Simulation summary

At the DFT-r2SCAN level, In2Ga5Sb7 (R3m) (remark: without LO-TO splitting) shows an ω_max(Γ) of 219 cm⁻¹.

According to EAM (force field), Pt3Pd (I4/mmm) (+3% biaxial strain in the (001) plane) (remark: without LO-TO splitting) has an ω_max(Γ) of 177 cm⁻¹.

According to DFT-PBEsol, BeCdZn2S4 (R3m) (+3% biaxial strain in the (0001) plane, other dimensions held) (remark: without LO-TO splitting) has an ω_max(Γ) of 578 cm⁻¹.

According to PET-OMat-S (machine-learned potential), zinc-blende gallium nitride (F-43m) (remark: without LO-TO splitting) has an ω_max(Γ) of 513 cm⁻¹. Experimentally, it has a highest zone-centre phonon of 552 cm⁻¹.